First-principles data

| formula | symmetry | system | method | remark | result | experiment |
|---|---|---|---|---|---|---|
| As4 Ga3 In4 Sb3 | R3m | +2% biaxial (0001) strain at constant perpendicular cell length | DFT-HSE06 | - | theoretical energy band gap 0.2 eV | - |
| As3 Ga2 K2 | P2<sub>1</sub>/c | ε_[100] = +1.5%, uniaxial | GAM | - | electron effective mass m* 0.16 m₀ | - |
| As1 K1 Sn1 | P6<sub>3</sub>mc | - | DFT-r2SCAN | - | electron effective mass m* 0.11 m₀ | - |
| Mn1 Nb2 Se4 | C2/m | ferromagnetic | DFT-HSE06 | - | theoretical energy band gap 0.0 eV | - |
| C<sub>4</sub>H<sub>15</sub>B<sub>11</sub>Br<sub>6</sub>Si | P-1 | - | PBEsol+D3 | - | electron effective mass m* 1.07 m₀ | - |
| Ni3CuAl2 | P3m1 | +1.2% biaxial strain in the (11-20) plane | DFT-HSE06 | - | density of states within about 0.2 eV of the Fermi energy 0.412 states/eV per atom; strain energy per atom 2.713 meV atom⁻¹; direction-averaged in-plane stress σ<sub>ip</sub> (positive for tension) 2.951 GPa | - |
| Ca1 Fe1 Ge1 O6 Sr1 | P4/nmm | - | PBEsol+SOC | - | magnetic moment 0.4 μB per atom | - |
| TiMnPtIn | F-43m | - | DFT-r2SCAN | doubtful | V/N 17 Å³ per atom | - |
| Hf1 O6 Sn1 Sr2 | Fm-3m | P = 10 GPa | DD-r2SCANH | - | theoretical energy band gap 7.5 eV | - |
| L12 Fe<sub>3</sub>Ga | - | - | SevenNet-0 (machine-learned potential) | - | V/N 12 Å³ per atom | volume = 12.67 Å³/atom (diffraction) |
| Co1 Ga2 Ir1 | P4/mmm | - | DFT-HSE06 | - | density of states within about 0.2 eV of the Fermi energy 0.188 states/eV per atom; spin polarization near the Fermi level -4.29 %; maximum local spin moment 1.303 Bohr magnetons | - |
| chalcopyrite cadmium silicon arsenide | - | P = 4 GPa | WC | - | theoretical energy band gap 0.9 eV | CdSiAs2 (chalcopyrite, I-42d) at ambient pressure: band gap = 1.55 eV (at Γ) |